PtSn4 in Ccce, (001) surface, 9.6 Å film by DFT-PBEsol -> work function 4.4 eV [observed: PtSn4 (orthorhombic PtSn4, Ccce): work function = 4.7 eV (film, (010) face, photoemission secondary electron cut-off)]
TiSiO₄ (titanium orthosilicate) in Cmmm, (010)-oriented surface, 12.7 Å film by revPBE -> ionisation energy 7.5 eV
Ga₃Al₃P₂As₄ in P3m1 by SevenNet-l3i5 (machine-learned potential) -> C44 26.75 GPa
FePtNi in P3m1, Co dopant on a Fe site (Co_Fe), under -1% of biaxial strain in the (0001) plane, 11.1% Co by DFT-PBE -> density of states within about 0.4 eV of the Fermi energy 0.979 states/eV per atom, spin polarisation in the vicinity of the Fermi level -54.81 %, total spin magnetic moment of the cell 32.77 μB, highest spin moment of any atom 2.834 μB